- Co3Si (P63/mmc), +2% uniaxial strain along [0001]: GGA-PBEsol density of states within about 0.2 eV of the Fermi level 1.137 states/eV per atom, energy relative to the unstrained cell 5.466 meV/atom, uniaxial stress, positive in tension 8.585 GPa
- Ag9Cu (C2/m), at 16 GPa: GGA-PBEsol theoretical band gap 0.0 eV
- B3N2P (Fmm2): rev-vdW-DF2 (remark: doubtful: the gap is so narrow that the bands may be inverted) hole mass (harmonic mean over directions) 0.458 m_e
- UPd2Al3 (P6/mmm): r²SCAN (remark: not the ground state) density of states within about 0.2 eV of the Fermi level 0.571 states/eV per atom, spin polarisation near the Fermi level 36.00 %, largest spin moment on one atom 2.458 μB [expt.: ordered moment = 0.85 μB (hexagonal, for U)]
- AgNCO (R3m): HSE theoretical smallest direct gap 3.395 eV, hole mass (harmonic mean over directions) 1.263 m_e
- TaFe2S4 (Cm), constrained to the VFe2S4 lattice: r²SCAN (remark: doubtful: the cells may be in different spin or electronic states, so their differences needn't come from the stated change) mean distance to the nearest neighbour 2.241 Å, mean distance from the Ta site to its 9 nearest neighbours 2.541 Å
- W4Cr9 (R-3m), (0001)-plane biaxial strain: -1.6%: rVV10 density of states within about 0.4 eV of the Fermi level 1.106 states/eV per atom
- KNaPH (P3m1), uniaxially strained by +3% along [11-20]: r²SCAN theoretical band gap 1.5 eV
- Hf2O (P-3m1): GGA-PBEsol elastic constant C13 128.3 GPa, elastic constant C33 326.5 GPa, elastic constant C44 117.4 GPa, Poisson's ratio (Hill average) 0.263, longitudinal speed of sound in a polycrystal 4.943 km/s, transverse speed of sound in a polycrystal 2.801 km/s
- Rb6Fe2O5 (Cm): GGA-PBEsol mean electron effective mass 0.88 electron masses
- Sr3MoO6 (C2/m): GGA-PBEsol theoretical smallest direct gap 2.418 eV
- Sn3S2Se4 (P-3m1), P-3m1 ordered phase, 17% dissimilar pairs: HSEsol theoretical band gap 1.3 eV